DFT results

Within r²SCAN+rVV10, monoclinic Na$_2$NpO$_2$Br$_4$ in C2/m, no. 12 is found to have a calculated band gap of 1.25 eV.
TlAgAu2F8 in I-4 was studied in hybrid DFT (HSE06), where its calculated band gap equals 3.02 eV.
trigonal CsOs(PO$_4$)$_2$ in P$\bar{3}$, no. 147 was studied in hybrid DFT (HSE06), where its calculated band gap equals 2.32 eV.
Within DFT (r2SCAN), cubic radium lutetium plutonium oxide Ra$_2$LuPuO$_6$ in Fm$\bar{3}$m, no. 225 is found to have a calculated band gap of 1.04 eV.
monoclinic Ag$_2$Mo$_2$O$_7$ in P2$_1$/c, no. 14 was studied in hybrid DFT (HSE06), where its calculated band gap equals 3.18 eV. Experimentally, Ag2Mo2O7 (P-1) has a band gap of 2.63 eV (diffuse reflectance).
monoclinic Sr$_4$Ga(CN$_2$)N$_3$ in P2$_1$/c, no. 14 was studied in hybrid DFT (HSE06), where its calculated band gap equals 2.57 eV.
rhombohedral thallium indium iodide TlIn$_4$I$_5$ in R$\bar{3}$m, no. 166 was studied in r²SCAN+rVV10, where its calculated band gap equals 1.36 eV.
Within DFT (r2SCAN), orthorhombic Ba-In-Sn compound Ba$_3$In$_6$Sn$_5$ in Pmmn, no. 59 is found to have a calculated band gap of 0.00 eV.
Within hybrid DFT (HSE06), monoclinic lithium uranium zirconium sulfide Li$_3$U$_2$ZrS$_6$ in C2/m, no. 12 is found to have a calculated band gap of 0.00 eV.
orthorhombic Sr-Zn-Al compound SrZn$_2$Al in Pnma, no. 62 was studied in DFT (r2SCAN), where its calculated band gap equals 0.00 eV.
Within hybrid DFT (HSE06), Ba3Ga3TaSi2O14 in P321 is found to have a calculated band gap of 5.63 eV.
Within hybrid DFT (HSE06), monoclinic ZnMoO$_4$·H$_2$O in C2/c, no. 15 is found to have a calculated band gap of 4.88 eV.
Within hybrid DFT (HSE06), Cs2GdScSe4 in P-3m1 is found to have a calculated band gap of 2.44 eV.
monoclinic NiMnIO$_6$ in C2/c, no. 15 was studied in r²SCAN+U, where its calculated band gap equals 0.06 eV.
Within DFT (r2SCAN), tetragonal Mg-Ir-Pt compound Mg$_2$IrPt$_9$ in P4/mmm, no. 123 is found to have a calculated band gap of 0.00 eV.
Within hybrid DFT (HSE06), monoclinic potassium lanthanum chromium oxide KLaCr$_2$O$_8$ in P2$_1$/c, no. 14 is found to have a calculated band gap of 4.09 eV.
Within hybrid DFT (HSE06), AlPO4 in Cmcm is found to have a calculated band gap of 7.26 eV. When AlPO4 (phase not stated) is measured, the optical gap is 8.1 eV.
Within hybrid DFT (HSE06), NaPaI4 in C2/m is found to have a calculated band gap of 0.98 eV.
tetragonal Mn-Ni compound MnNi$_4$ in I4/m, no. 87 was studied in DFT (r2SCAN), where its calculated band gap equals 0.00 eV.
cubic Ni-Pd-In compound NiPdIn$_2$ in Fm$\bar{3}$m, no. 225 was studied in DFT (r2SCAN), where its calculated band gap equals 0.00 eV.
Within hybrid DFT (HSE06), Ba2PdSb2 in C2/m is found to have a calculated band gap of 0.00 eV.
Within DFT (r2SCAN), tetragonal Sc-Rh-Ga compound ScRhGa$_5$ in P4/mmm, no. 123 is found to have a calculated band gap of 0.00 eV.
Within hybrid DFT (HSE06), orthorhombic strontium aluminum germanide Sr$_3$Al$_2$Ge$_3$ in Cmcm, no. 63 is found to have a calculated band gap of 0.00 eV.
Within hybrid DFT (HSE06), C24H18N4O6PdS2 in P-1 is found to have a calculated band gap of 4.29 eV.